| Formula | Symmetry | Case | Functional | Result | lab value |
|---|---|---|---|---|---|
| InAlPSb | P3m1 | - | DFT-PBE | unit-cell parameter a 4.301 Å; unit-cell parameter c 7.049 Å; theoretical density 4.330 g/cc; average distance from each atom to its closest neighbor 2.516 Å; minimum nearest-neighbour distance 2.389 Å | - |
| kesterite Cu2ZnGeTe4 | - | +0.8% biaxial strain in the (001) plane | DFT-PBEsol | unit-cell parameter a 6.023 Å; unit-cell parameter c 11.80 Å | - |
| wurtzite ZnO | P63mc | - | DFT-PBEsol | unit-cell parameter a 3.231 Å; unit-cell parameter c 5.215 Å; theoretical density 5.731 g/cc; average distance from each atom to its closest neighbor 1.969 Å; average bond length from O to its 4 closest atoms 1.971 Å | a = 3.249, c = 5.207 Å (wurtzite, 298 K, natural zincite), density = 5.606 g/cm³ (bulk) |
| TiNbP2 | Imm2 | - | DFT-PBE | unit-cell parameter a 3.317 Å; lattice parameter b 3.319 Å; unit-cell parameter c 11.47 Å; theoretical density 5.331 g/cc; average distance from each atom to its closest neighbor 2.515 Å; minimum nearest-neighbour distance 2.506 Å | - |
| ZrTiSi2 | Pmn21 | - | DFT-PBEsol | unit-cell parameter a 3.700 Å; lattice parameter b 6.697 Å; unit-cell parameter c 5.140 Å; theoretical density 5.090 g/cc; average distance from each atom to its closest neighbor 2.525 Å; minimum nearest-neighbour distance 2.426 Å | - |
| MgAl2O4 | I41/amd | Sb substituting for Mg, 1 in 4 | DFT-PBE | unit-cell parameter a 5.834 Å; unit-cell parameter c 8.460 Å; ⟨d_NN⟩ (dopant site, 4-fold coordination) 2.190 Å; change in cell volume per atom 5.782 % | - |
| Li2TaNbO6 | R3 | substitutional Pd impurity at the Li site (Pd_Li) (site 2 of 2), 1/8 substitution | DFT-PBEsol | unit-cell parameter a 5.167 Å; unit-cell parameter c 13.87 Å; ⟨d_NN⟩ (dopant site, 6-fold coordination) 2.304 Å; change in cell volume per atom 1.898 % | - |
| BaPtSi | P213 | - | DFT-PBEsol | unit-cell parameter a 6.618 Å; theoretical density 8.262 g/cc; average distance from each atom to its closest neighbor 2.620 Å; minimum nearest-neighbour distance 2.374 Å | a = 6.633 Å |